First-principles data

[r2SCAN] hexagonal iron aluminum boride Fe₇Al₃B₈ [P6/mmm]: formation energy = -0.24 eV per atom
[r2SCAN] CsCo3S4 [P6/mmm]: formation energy = -0.65 eV per atom
[r2SCAN] Sc3Ti4MoN8 [R-3m]: formation energy = -1.84 eV per atom
[PBEsol] NbGe2 [P6222]: formation energy = -0.45 eV per atom [experiment: formation enthalpy = -20.8 kcal/mol (298 K)]
[r2SCANh] triclinic Cu₅InSi₂Se₈ [P1]: formation energy = -0.42 eV per atom
[r2SCAN] MgFe2O4 [P2/c]: formation energy = -2.08 eV per atom [experiment: MgFe2O4 (Fd-3m): formation enthalpy = -1427.7 kJ/mol (298 K)]
[PBE0] orthorhombic copper indium sulfide CuInS₂ [C222]: formation energy = -0.65 eV per atom [experiment: CuInS2 (I-42d): formation enthalpy = -222 kJ/mol (give or take 0.034, from 902 to 1,110 K, by Knudsen-cell mass spectrometry)]
[r2SCAN] MoPt2-type VNi₂: formation energy = -0.23 eV per atom
[r2SCAN+rVV10] monoclinic lanthanum silver telluride La₄AgTe₁₂ [Cm]: formation energy = -1.16 eV per atom
[r2SCAN+rVV10] cubic barium bismuth scandium oxide Ba₂BiScO₆ [Fm-3m]: formation energy = -2.76 eV per atom
[r2SCAN+rVV10] WMoO6 [P-1]: formation energy = -2.20 eV per atom
[r2SCAN+rVV10] monoclinic Mg₃₄SiTe₃₆ [Pm]: formation energy = -0.96 eV per atom
[r2SCAN] orthorhombic silver tantalum sulfide AgTaS₃ [Pnma]: formation energy = -0.78 eV per atom
[r2SCAN+rVV10] tetragonal rubidium platinum tin selenide Rb₂PtSnSe₄ [I4/mcm]: formation energy = -0.89 eV per atom
[r2SCAN] AuAl [Pnma]: formation energy = -0.40 eV per atom [experiment: AuAl (β): formation enthalpy = -77.4 kJ/mol]
[r2SCAN] orthorhombic copper gold thallium telluride Cu₁₈Au₆TlTe [Pmmm]: formation energy = -0.03 eV per atom